DFT results

Task: estimate the DFT (r2SCAN) result for CaMg2Sb2 [P-3m1] (+0.5% uniaxial strain along [11-20]).
Answer: lowest optical-branch frequency at the BZ center (negative for an imaginary mode) 79.56 cm^-1, κl,avg (300 K) 5.380 W/(m K), lattice thermal conductivity perpendicular to the c axis at 300 K 5.601 W/(m K), κph ∥ c at 300 K 4.937 W/(m K) and mean κ_lat of the monoisotopic crystal at T = 300 K 5.453 W/(m K)
Experiment gives unstrained CaMg2Sb2 (P-3m1) a thermal conductivity of 4.55 W/(m K) (polycrystal, 295 K, laser flash).

Q: What does DFT (PBEsol) give for CaAg2Se2 [P-3m1]?
A: The lowest optical-branch frequency at the BZ center (negative for an imaginary mode) is 65.15 cm^-1.